{"compound": "LaCr2B6", "space_group": "Immm", "method": "DFT (PBEsol)", "DOS within ~0.2 eV of EF [states/eV per atom]": 0.435}
{"compound": "ordered KTa0.5Nb0.5S3", "space_group": "P4/mmm", "method": "DFT (PBE)", "DOS within ~0.2 eV of EF [states/eV per atom]": 0.338, "total energy with respect to the Pmm2 structure [meV/atom]": 18.45}
{"compound": "PtGe2Se3", "space_group": "Immm", "method": "WC", "DOS within ~0.2 eV of EF [states/eV per atom]": 0.368}
{"compound": "TaCrN2", "space_group": "Imm2", "method": "AM05", "DOS within ~0.2 eV of EF [states/eV per atom]": 0.568, "mean Fermi velocity ⟨vF⟩ [10⁵ m/s]": 2.681}
{"compound": "TaNiAl2", "space_group": "I-4m2", "system": "+3% uniaxial strain along [110]", "method": "WC", "DOS within ~0.2 eV of EF [states/eV per atom]": 0.750, "mean Fermi velocity ⟨vF⟩ [10⁵ m/s]": 3.096}
{"compound": "Cu3Au-type HfRh3", "method": "DFT-LDA", "DOS within ~0.2 eV of EF [states/eV per atom]": 0.889, "mean Fermi velocity ⟨vF⟩ [10⁵ m/s]": 4.285}
{"compound": "cadmium tin nitride", "space_group": "P3m1", "system": "at 3 gigapascals", "method": "r2SCAN meta-GGA", "DOS within ~0.2 eV of EF [states/eV per atom]": 0.132}
{"compound": "MnRh", "space_group": "Pm-3m", "system": "-2% biaxial strain in the (001) plane", "experiment": "unstrained MnRh (tetragonal CuAu (L1_0) type, P4/mmm): ordered moment 2.3 μB (for Mn, 77 K, neutron diffraction)", "method": "DFT (PBEsol)", "DOS within ~0.2 eV of EF [states/eV per atom]": 0.788, "spin polarization near EF [%]": 74.27, "largest on-site spin moment [μ_B]": 3.350, "strain energy per atom [meV/atom]": 8.954, "average in-plane stress (tensile positive) [GPa]": -5.248}
{"compound": "InAlNSb", "space_group": "R3m", "method": "DFT-LDA", "DOS within ~0.2 eV of EF [states/eV per atom]": 0.263}
{"compound": "WNbS2Te2", "space_group": "P-6m2", "method": "DFT (PBE)", "DOS within ~0.2 eV of EF [states/eV per atom]": 0.692}
{"compound": "Ca2TiNbO6", "space_group": "Pmm2", "method": "DFT (PBEsol)", "DOS within ~0.2 eV of EF [states/eV per atom]": 0.209}
{"compound": "iridium oxide", "space_group": "P42/mnm", "system": "under uniaxial strain of -3% in the [110] direction, other dimensions fixed", "method": "rev-vdW-DF2", "DOS within ~0.2 eV of EF [states/eV per atom]": 0.465}
{"compound": "IrCu2Sn", "space_group": "R3m", "system": "at 2.5 gigapascals", "method": "WC", "DOS within ~0.2 eV of EF [states/eV per atom]": 0.272}
{"compound": "CrHfC2", "space_group": "R-3m", "method": "DFT (PBE)", "remark": "doubtful", "DOS within ~0.2 eV of EF [states/eV per atom]": 0.558, "mean Fermi velocity ⟨vF⟩ [10⁵ m/s]": 2.405}
{"compound": "semi-Heusler CuMnSb", "experiment": "ordered moment 3.4 μB (for Mn, 10 K, time-of-flight neutron powder diffraction refinement)", "method": "DFT (PBE)", "remark": "not the ground state", "DOS within ~0.2 eV of EF [states/eV per atom]": 0.486, "mean Fermi velocity ⟨vF⟩ [10⁵ m/s]": 5.546, "spin polarization near EF [%]": -28.22, "largest on-site spin moment [μ_B]": 3.959}
{"compound": "MoTaS4", "space_group": "P-6m2", "method": "DFT-LDA", "DOS within ~0.2 eV of EF [states/eV per atom]": 0.396}
{"compound": "CsTlI3", "space_group": "Pm-3m", "method": "DFT (PBE)", "DOS within ~0.2 eV of EF [states/eV per atom]": 0.290, "G_Hill [GPa]": 4.48, "E_Hill [GPa]": 12.08, "C11 [GPa]": 19.68, "C12 [GPa]": 10.21, "C44 [GPa]": 4.31}
{"compound": "MoReS2Te2", "space_group": "P3m1", "method": "PBE+D3(BJ)", "DOS within ~0.2 eV of EF [states/eV per atom]": 0.430}
{"compound": "RbBiO3", "space_group": "Pm-3m", "method": "vdW-DF-cx", "DOS within ~0.2 eV of EF [states/eV per atom]": 0.416}
{"compound": "TiTaN", "space_group": "Cmmm", "method": "WC+SOC", "DOS within ~0.2 eV of EF [states/eV per atom]": 0.563}
{"compound": "Pt3Al", "space_group": "Pm-3m", "method": "r2SCAN+rVV10", "DOS within ~0.2 eV of EF [states/eV per atom]": 0.649, "mean Fermi velocity ⟨vF⟩ [10⁵ m/s]": 3.970}
{"compound": "zinc diselenide", "space_group": "P-3m1", "method": "DFT-LDA", "DOS within ~0.2 eV of EF [states/eV per atom]": 0.665, "mean Fermi velocity ⟨vF⟩ [10⁵ m/s]": 6.598, "E − E_pyrite [meV/atom]": 182.7}
{"compound": "ordered Mn3Al0.5Ga0.5C", "space_group": "P4/mmm", "method": "r2SCAN meta-GGA", "DOS within ~0.2 eV of EF [states/eV per atom]": 0.651, "spin polarization near EF [%]": -7.35, "largest on-site spin moment [μ_B]": 3.030}
{"compound": "In2AlNAs2", "space_group": "Imm2", "system": "+3.6% shear strain between [001] and [010]", "method": "SCAN", "DOS within ~0.2 eV of EF [states/eV per atom]": 0.053}
{"compound": "MAX-phase Mo2GaC", "method": "r2SCAN+rVV10", "DOS within ~0.2 eV of EF [states/eV per atom]": 0.536}
{"compound": "YCu", "space_group": "Pm-3m", "method": "r2SCAN meta-GGA", "DOS within ~0.2 eV of EF [states/eV per atom]": 0.562, "mean Fermi velocity ⟨vF⟩ [10⁵ m/s]": 6.144}
{"compound": "IrPtGeSi", "space_group": "P21/m", "system": "-3% [010] uniaxial strain", "method": "RPBE", "DOS within ~0.2 eV of EF [states/eV per atom]": 0.170}
{"compound": "MoSiC2", "space_group": "P3m1", "system": "under biaxial strain of +1% in the (10-10) plane", "method": "r2SCAN+SOC", "remark": "doubtful: the average over energy may be far from the value at the Fermi level itself, and can even change the other way", "DOS within ~0.2 eV of EF [states/eV per atom]": 0.281}
{"compound": "face-centered cubic ruthenium", "method": "rSCAN", "DOS within ~0.2 eV of EF [states/eV per atom]": 1.014, "mean Fermi velocity ⟨vF⟩ [10⁵ m/s]": 7.208}
{"compound": "Si4CSn3", "space_group": "Pm", "system": "+1.6% [100] uniaxial strain", "method": "r2SCAN meta-GGA", "DOS within ~0.2 eV of EF [states/eV per atom]": 0.196, "strain energy per atom [meV/atom]": 1.767, "σ_uniaxial (tensile > 0) [GPa]": 1.578}
{"compound": "AuPb4", "space_group": "Ccce", "system": "+5.4% shear strain between [100] and [001]", "method": "DFT (PBE)", "DOS within ~0.2 eV of EF [states/eV per atom]": 0.464}
{"compound": "FeCoB2", "space_group": "Pmc21", "method": "DFT (PBEsol)", "DOS within ~0.2 eV of EF [states/eV per atom]": 0.582, "spin polarization near EF [%]": -63.24, "largest on-site spin moment [μ_B]": 1.009}